SevenNet-0 (machine-learned potential) run on Li3Co2AuO6 (space group C2/m, #12) (remark: doubtful: it relaxed to a cell whose proportions differ from the given one's by over 8%) finished: bulk elastic modulus = 79 GPa
SevenNet-l3i5 (machine-learned potential) run on PbFI, two-dimensional crystal, in-plane strain: -0.75%, biaxial finished: energy difference ΔE with respect to the unstrained lattice = 0.503 meV per atom, mean in-plane stress (σxx + σyy)/2 (negative in compression) = -0.363 N/m
GGA-PBEsol run on Ba3SnTi2O9 (space group P4/mmm, #123), external pressure of 15 GPa (remark: doubtful) finished: direction-averaged hole mass mh (harmonic mean) = 1.114 mₑ
GGA-PBEsol run on Sr4RhSbO8 (space group C2/m, #12), uniaxial [010] strain of +0.75% finished: maximum first-shell Sb–neighbour separation r_max = 2.016 Å, mean transverse strain ε_trans = -0.150 %
MACE-MPA-0 (machine-learned potential) run on Sc2Pt8GaSb (space group R3m, #160) finished: atomic volume = 17.9 Å³/atom
GGA-PBEsol run on W3Mo5N8 (space group P-3m1, #164), biaxial ε∥ = -1%, (0001) plane finished: atomic volume = 9.7 Å³/atom
MACE-MPA-0 (machine-learned potential) run on YInO3 (space group R3c, #161) finished: polycrystalline shear modulus in the Voigt-Reuss-Hill approximation = 57.42 GPa, E_Hill = 152.2 GPa, C11 = 244.6 GPa, C12 = 132.3 GPa, C13 = 97.39 GPa, C33 = 186.8 GPa
GGA-PBE run on NaAgSe (space group P4/nmm, #129) finished: atomic volume = 22.6 Å³/atom
rev-vdW-DF2 run on SnGe3SSe3 (space group Pm, #6), uniaxial [001] strain of +3% finished: cell parameter a = 4.379 Å, lattice parameter b = 3.909 Å, lattice parameter c = 11.34 Å, density = 5.181 g/cc, mean NN distance = 2.569 Å, shortest Se nearest-neighbour distance = 2.580 Å
GGA-PBEsol run on zinc-blende CdTe (space group F-43m) (remark: doubtful) finished: mean clamped-ion dielectric constant = 9.521; vs experiment: electronic permittivity = 7.18 (zincblende)
PBE0@PBE run on monoclinic Ba2BiTaO6, biaxial ε∥ = -1%, (001) plane finished: calculated energy gap = 4.13 eV; vs experiment: Ba2BiTaO6 (R-3): band gap = 3.2 eV (film, 40 nm, optical absorption)
GGA-PBEsol run on matlockite (PbFCl) (space group P4/nmm) finished: effective mass of electrons = 0.44 mₑ
GGA-PBEsol run on WRu3O8 (space group C2/m, #12), biaxial ε∥ = -1.5%, (010) plane finished: cell parameter a = 9.338 Å, lattice parameter b = 5.794 Å, lattice parameter c = 4.667 Å, density = 8.089 g/cc, mean NN distance = 1.937 Å, shortest O nearest-neighbour distance = 1.926 Å
r2SCAN+D3(BJ) run on AlB6N7 (space group Fmm2, #42) finished: cell parameter a = 6.466 Å, lattice parameter b = 18.25 Å, lattice parameter c = 4.447 Å, density = 2.403 g/cc, mean NN distance = 1.461 Å, shortest Al nearest-neighbour distance = 1.734 Å
GGA-PBEsol run on TiNiGe2 (space group Pmn21, #31) finished: maximum first-shell Ti–neighbour separation r_max = 2.654 Å
PET-MAD-S 1.6+D3(BJ) (machine-learned potential) run on Hf3S4Se2 (space group P3m1, #156) (remark: without LO-TO splitting) finished: ω_max(Γ) = 321 cm⁻¹
GGA-PBEsol run on HfZrSi2 (space group P21/c, #14), uniaxial [001] strain of -3% finished: atomic volume = 16.8 Å³/atom
GGA-PBEsol run on HfZr2NbO8 (space group P-4m2, #115) (remark: doubtful) finished: density of states within about 0.4 eV of the Fermi energy = 0.252 states/eV per atom
GGA-PBEsol run on HfTiC2 (space group P-6m2, #187) finished: lowest optical phonon frequency at Γ (imaginary shown as negative) = 244.0 cm⁻¹
GGA-PBEsol run on W2MoSi6 (space group C222, #21), biaxial ε∥ = -0.5%, (001) plane finished: lowest optical phonon frequency at Γ (imaginary shown as negative) = 156.5 cm⁻¹
GGA-PBE run on Ti3CN2 (space group P21/m, #11) finished: density of states within about 0.4 eV of the Fermi energy = 0.364 states/eV per atom
PBE+U run on Ca5Cr2BiO10 (space group I4/mmm, #139) finished: ΔHf = -2.71 eV atom⁻¹
PBE+U run on NaLaMnO4 (space group P4/nmm, #129) finished: atomic volume = 13.0 Å³/atom
LDA (VWN) run on Ru9Pt (space group P-6m2) finished: density of states within about 0.2 eV of the Fermi energy = 0.868 states/eV per atom